Calculated properties

1. YOI (No. 129): HSE06+D3 volume 22.4 Å³/atom
2. Ho3AuO6 (P-1): r2SCAN volume 13.3 Å³/atom
3. SO3I2Cl (P-1): HSE06+D3 volume 22.5 Å³/atom
4. Sc2NiSi2 (No. 12): r2SCAN volume 16.1 Å³/atom
5. Tl7Fe2F11 (Pm): PBEsol volume 17.9 Å³/atom
6. BI3 (No. 194): HSE06+D3 volume 46.9 Å³/atom; vs measured: BI3 (P63/m): volume = 38.48 Å³/atom (diffraction)
7. AuGaTe2 (I-42m): r²SCAN+rVV10 volume 31.2 Å³/atom
8. BaSrSn (No. 62): HSE06 volume 41.6 Å³/atom
9. Ba2CoRuO6 (No. 139): r2SCAN volume 12.9 Å³/atom
10. Zr3FeSb5 (P-62m): r2SCAN volume 22.6 Å³/atom
11. BaHgInF7 (No. 1): HSE06 volume 15.3 Å³/atom
12. MgZnTe2 (No. 122): r²SCAN+rVV10 volume 30.7 Å³/atom
13. Mn3RhH (No. 194): r2SCAN volume 11.6 Å³/atom
14. TlPt2Se3 (P-3m1): HSE06 volume 23.6 Å³/atom
15. RbCaAs (No. 129): HSEsol volume 34.1 Å³/atom
16. double perovskite LiSr2OsO6: r2SCAN volume 12.1 Å³/atom
17. NaPbAs (No. 186): r2SCAN volume 28.7 Å³/atom
18. MgCdCr4O8 (F-43m): r²SCAN+U volume 10.9 Å³/atom
19. Mg2Ni20B7 (No. 225): r2SCAN volume 9.6 Å³/atom
20. Th3PaO8 (No. 139): r2SCAN volume 14.5 Å³/atom
21. SrCaReC2 (No. 62): r2SCAN volume 19.8 Å³/atom
22. MnVO3 (No. 161): PBE volume 10.0 Å³/atom
23. Lu2Be2O5 (No. 15): HSE06 volume 9.9 Å³/atom
24. KBaYWO6 (No. 216): r2SCAN volume 14.5 Å³/atom